First-principles data

Crystal & Space group & System & lab value & Functional & Remark & Volume [Å³/atom] \\
\hline
ZrS2 & P-3m1 & - & - & vdW-DF2 & - & 25.0 \\
rock-salt SiC & Fm-3m & +2.4% uniaxial strain along [111] & unstrained SiC (R3m): volume 10.36 Å³/atom (diffraction) & DFT (PBE) & - & 8.5 \\
SnGeSe2 & R-3m & +0.5% biaxial strain in the (0001) plane & - & PET-OMAD-S (machine-learned potential) & - & 23.9 \\
simple cubic Bi & Pm-3m & - & Bi (R-3m): volume 34.99 Å³/atom (4 K, diffraction) & MS2 & - & 33.3 \\
V$_{4}$CN$_{3}$ & #156 & P = 4.5 GPa & - & r2SCAN meta-GGA & - & 10.6 \\
Pt$_{5}$AgCu$_{3}$Al$_{3}$ & #10 & - & - & EAM (force field) & doubtful: it relaxed to a cell whose proportions differ from the given one's by over 8% & 14.2 \\
MgMn$_{2}$O$_{4}$ (magnesium manganese(III) oxide) & #70 & - & MgMn2O4 (I41/amd): volume 10.88 Å³/atom (diffraction) & SevenNet-l3i5 (machine-learned potential) & doubtful & 11.4 \\
BiRuO$_{3}$ & #161 & -3% (0001) biaxial strain & - & MACE-MPA-0 (machine-learned potential) & doubtful: it relaxed to a cell whose proportions differ from the given one's by over 8% & 12.7 \\
WRu$_{3}$O$_{8}$ & #10 & +1.5% (001) biaxial strain & - & r2SCAN meta-GGA & - & 10.8 \\
CuGaW$_{2}$O$_{8}$ & #3 & -3% [100] uniaxial strain & - & DFT (PBE) & - & 11.0 \\
Mg$_{2}$AuCu$_{3}$ & #166 & - & - & DFT (PBE) & - & 15.7 \\
TmFeAl & #38 & - & - & DFT (PBE) & - & 17.5 \\
TaNbN & #8 & -1.6% (001) biaxial strain & - & MACE-MPA-0 (machine-learned potential) & - & 13.5 \\
Ge3Si5C4 & Pm & +1.2% biaxial strain in the (100) plane & - & DFT (PBE) & - & 14.0 \\
Sn$_{2}$GeSiO$_{8}$ & #6 & - & - & DFT (PBEsol) & - & 10.4 \\
AgCoMnF$_{6}$ & #150 & - & - & PBE+U & - & 13.2 \\
half-Heusler titanium cobalt antimonide & - & P = 4 GPa & - & r²SCAN+rVV10 & - & 16.2 \\
delafossite silver indium oxide & - & -3.6% (10-10) biaxial strain & unstrained AgInO2 (R-3m): volume 14.63 Å³/atom (diffraction) & DFT (PBEsol) & - & 14.1 \\
fcc palladium & - & - & volume 14.71 Å³/atom (diffraction) & DFT (PBE) & - & 15.3 \\
Cd$_{6}$ZnSTe$_{6}$ & #8 & -0.5% (100) biaxial strain & - & DFT (PBEsol) & - & 31.6 \\
TaSi & #65 & - & - & DFT-LDA & - & 15.1 \\
Fe$_{3}$Co$_{3}$Ni$_{2}$ & #47 & P = 4 GPa & - & PET-OMat-S (machine-learned potential) & - & 10.9 \\
Ga$_{2}$SeTe$_{2}$ & #12 & - & - & DFT-LDA & - & 25.8 \\
Sn2GeSe3 & P-3m1 & - & - & AM05 & - & 25.3 \\